Rb3PbCl5 (Pnma): calculated and measured properties

Volume: measured: 31.65 Å³/atom (diffraction) | calculated: r²SCAN+rVV10 30.76 Å³/atom